TaAg₃Zn₂ (P4/mmm) was studied in GGA-PBEsol, where its volume equals 15.7 Å³ per atom.

Within AM05, Sc₂NiIn (P4/mmm) is found to have a volume of 18.5 Å³ per atom.

Within Stillinger-Weber (force field), ordered Cd₀.₄Zn₀.₆S₀.₂Te₀.₈ (R3m) is found to have a volume of 28.4 Å³ per atom.

Within rigid-ion Morse (force field), orthorhombic dibarium silicate is found to have a volume of 16.5 Å³ per atom. In the lab, it shows a volume of 15.84 Å³/atom (diffraction).